{"compound": "Sr2TiSnO6", "space_group": "#99", "method": "MACE-MPA-0 (machine-learned potential)", "atomic volume [Å^3/atom]": 13.1}
{"compound": "hexagonal YSi2", "method": "vdW-DF2", "atomic volume [Å^3/atom]": 20.8, "measured": "volume 17.53 Å³/atom (diffraction)"}